Computed values

Crystal	Symmetry	Case	Functional	Calculated minimum direct energy gap [eV]	expt.
HgCdC4N4Se3S	#1	-	HSE06	3.519	-
aluminum phosphide (AlP)	#136	+3% uniaxial deformation along [001]	GW (G₀W₀@r2SCAN)	2.412	unstrained AlP (F-43m): smallest direct gap 3.62 eV
Ga4InSb5	#160	at 4.5 gigapascals	HSE06	0.856	-
tin(IV) iodide (SnI4)	#215	-	DD-r2SCANH	3.478	SnI4 (Pa-3): optical gap 2.6 eV (film, UV-vis absorption)
Cd2Rb2F4BrCl	#107	at 2 gigapascals	LDA	2.549	-
B2NP	#122	at 3 gigapascals	LAK	3.106	-
C-type lutetium pyrosilicate	-	at 16 gigapascals	HSE06	6.707	Lu2Si2O7 (C2/m) at ambient pressure: optical gap 7.15 eV (10 K, exciton peak in synchrotron VUV luminescence excitation)
TlNa2PBr6	#148	-	optPBE-vdW	2.038	-
ZnS	P63mc	at 10 GPa	HSE06	3.811	ZnS (sphalerite, F-43m) at ambient pressure: band gap 3.6 eV
rhombohedral BaTiO3	R3m	+1.5% uniaxial strain along [11-20]	LDA	2.588	unstrained BaTiO3 (P4mm): smallest direct gap 3.05 eV (298 K, optical absorption)
Al2Se5	#87	-	MS-PBEl	2.141	-
AgYS2	#113	lattice fixed to that of YAgSe2	HSE06	2.225	-